According to HSE, Sc2SnSe4 [#12] has a calculated band gap of 0.7 eV. At the HSE06+D3(BJ) level, CdPSe3 [R-3] shows a calculated band gap of 2.3 eV. When CdPSe3 (R-3) is measured, the band gap is 2.29 eV. According to HSE03, Mg2SeTe [I-42d] (+1.5% biaxial strain in the (100) plane) has a calculated band gap of 3.0 eV. According to HSE, YScIn2N4 [#8] has a calculated band gap of 2.1 eV.